- Mo2BC [Cmcm]: LAK sound velocity, longitudinal 8.18 km/s, transverse elastic wave velocity 4.70 km/s, T_Debye 708 K [lab value: Debye temperature = 529 K (orthorhombic, calorimetric, counted per Mo atom only)]
- Li2MoO4 [R-3]: BEEF-vdW sound velocity, longitudinal 4.91 km/s, transverse elastic wave velocity 2.58 km/s, T_Debye 353 K
- fcc Ni: DFT-PBEsol sound velocity, longitudinal 6.33 km/s, transverse elastic wave velocity 3.41 km/s, T_Debye 514 K [lab value: longitudinal speed of sound = 6030 m/s, transverse speed of sound = 2.99 km/s, Debye temperature = 456 K (bulk)]
- rutile NiF2: AM05 sound velocity, longitudinal 5.99 km/s, transverse elastic wave velocity 2.96 km/s, T_Debye 434 K [lab value: longitudinal speed of sound = 6.147 km/s (rutile, 300 K, isotropic Hill average from single-crystal elastic constants, ultrasonic pulse), transverse speed of sound = 3.088 km/s (rutile, 300 K, isotropic Hill average from single-crystal elastic constants, ultrasonic pulse), Debye temperature = 459 K (single crystal, from elastic constants)]
- 211 MAX phase V2AlC: BLYP sound velocity, longitudinal 8.11 km/s, transverse elastic wave velocity 4.98 km/s, T_Debye 706 K [lab value: longitudinal speed of sound = 7.989 km/s (polycrystal, ultrasonic speeds of sound), transverse speed of sound = 4913 m/s (211 MAX phase), Debye temperature = 696 K (211 MAX phase, from elastic constants)]
- cubic SrF2 [Fm-3m]: rev-vdW-DF2 sound velocity, longitudinal 5.22 km/s, transverse elastic wave velocity 2.83 km/s, T_Debye 370 K [lab value: longitudinal speed of sound = 5.21 km/s (fluorite, polycrystal), transverse speed of sound = 2.844 km/s (fluorite, 300 K, Hill average of single-crystal constants, ultrasonic pulse), Debye temperature = 380 K (from elastic constants, ultrasonic elastic constants at low temperature)]
- orthorhombic ZnSb [Pbca]: vdW-DF2 sound velocity, longitudinal 2.96 km/s, transverse elastic wave velocity 1.52 km/s, T_Debye 160 K [lab value: longitudinal speed of sound = 4.088 km/s (polycrystal, 295 K, ultrasonic pulse-echo), transverse speed of sound = 2.206 km/s (polycrystal, 295 K, ultrasonic pulse-echo), Debye temperature = 248 K (orthorhombic ZnSb, single crystal, calorimetric, heat capacity)]
- NaAlGe [P4/nmm]: vdW-DF3-opt2 sound velocity, longitudinal 4.61 km/s, transverse elastic wave velocity 2.63 km/s, T_Debye 314 K
- hcp Tc [P63/mmc]: rVV10 sound velocity, longitudinal 6.48 km/s, transverse elastic wave velocity 3.45 km/s, T_Debye 466 K [lab value: longitudinal speed of sound = 6220 m/s (hcp, polycrystal, 298 K), transverse speed of sound = 3270 m/s (hcp, polycrystal, 298 K), Debye temperature = 411 K (A3)]
- IrSb3 [Im-3]: DFT-r2SCAN sound velocity, longitudinal 4.68 km/s, transverse elastic wave velocity 2.75 km/s, T_Debye 308 K [lab value: longitudinal speed of sound = 4675 m/s, or 4.675 km/s (skutterudite, 298 K, ultrasonic), transverse speed of sound = 2717 m/s (skutterudite, 298 K, ultrasonic), Debye temperature = 303 K (skutterudite)]
- YbB6 [Pm-3m]: SCAN sound velocity, longitudinal 7.00 km/s, transverse elastic wave velocity 3.93 km/s, T_Debye 553 K [lab value: Debye temperature = 274 K]
- Ni2ZrSn [Fm-3m]: BLYP sound velocity, longitudinal 4.60 km/s, transverse elastic wave velocity 2.05 km/s, T_Debye 267 K [lab value: Debye temperature = 318 K (calorimetric, low-temperature specific heat)]